Calculated properties

r2SCAN run on hexagonal FeO in P63/mmc, #194, parallel spins finished: electronic density of states near the Fermi level (within about 0.4 eV) = 0.499 states/eV per atom, spin polarization near the Fermi level = -95.10 %, largest local magnetic moment (spin contribution) = 3.470 Bohr magnetons [lab value: FeO (Fm-3m): ordered moment = 4.03 μB (for Fe, for the composition Fe₀.₉₉O, at 8 K, by neutron diffraction, on a powder)]
HSEsol run on orthorhombic ordered Ti2MnRh2AuAl1.5Ga0.5 in Fmm2, #42, +3% [010] uniaxial strain, lateral dimensions fixed finished: electronic density of states near the Fermi level (within about 0.4 eV) = 0.266 states/eV per atom
AM05 run on tetragonal MoTaNb4Zr2Ge4 in I4mm, #107 finished: electronic density of states near the Fermi level (within about 0.4 eV) = 0.555 states/eV per atom
MS-PBEl run on monoclinic Mn2TaS6 in C2/m, #12, NSP calculation finished: electronic density of states near the Fermi level (within about 0.4 eV) = 0.893 states/eV per atom
LDA run on hexagonal SnNb4C3 in P63/mmc, #194 finished: electronic density of states near the Fermi level (within about 0.4 eV) = 0.415 states/eV per atom
HSE06 run on hexagonal GaW3C2 in P63/mmc, #194 finished: electronic density of states near the Fermi level (within about 0.4 eV) = 0.490 states/eV per atom
LDA run on rhombohedral ordered Ge0.875Si0.125C in R3m, #160, P = 0.5 GPa finished: electronic density of states near the Fermi level (within about 0.4 eV) = 0.154 states/eV per atom
EV93 run on triclinic C10H8Cl2AgI2N2 in P-1, #2 (remark: doubtful: a missing or small moment may come from starting with too little spin, or none) finished: electronic density of states near the Fermi level (within about 0.4 eV) = 0.110 states/eV per atom